Simulation summary

| Crystal | Space group | Functional | Volume [Å³/atom] | measured |
|---|---|---|---|---|
| CoGa15Si16O48 | P31m | DFT (r2SCAN) | 11.4 | - |
| BaSc2O2 | I4/mmm | r2SCAN+rVV10 | 24.2 | - |
| W3Fe3N | Fd-3m | DFT (r2SCAN) | 12.3 | - |
| Ga24GeSi5O48 | P2/m | r2SCANh | 10.4 | - |
| Ca6Ir2In | Immm | DFT (r2SCAN) | 28.2 | - |
| BaSr3Ti4O12 | P4/mmm | DFT (r2SCAN) | 12.1 | - |
| BiCu2O4 | I41/a | DFT (r2SCAN) | 11.6 | - |
| NO3Br | P212121 | r2SCAN+rVV10 | 15.3 | - |
| GaSn16(BF4)7F28 | Cm | r2SCAN+rVV10 | 15.3 | - |
| BaCa2O3 | P-3m1 | DFT (r2SCAN) | 16.0 | - |
| NaAgO | I4/mmm | hybrid DFT (HSE06) | 17.4 | volume = 17.43 Å³/atom (diffraction) |
| Pb15NiS48 | P1 | r2SCAN+rVV10 | 25.5 | - |
| RuIn31P32 | Cmm2 | r2SCAN+rVV10 | 25.2 | - |
| Cs24Cr7O24(AsO4) | P1 | hybrid DFT (HSE06) | 24.0 | - |
| BiMg2O4 | Fd-3m | DFT (r2SCAN) | 12.3 | - |
| Zr5Rh2In4 | Pbam | DFT (r2SCAN) | 20.6 | volume = 20.23 Å³/atom (diffraction) |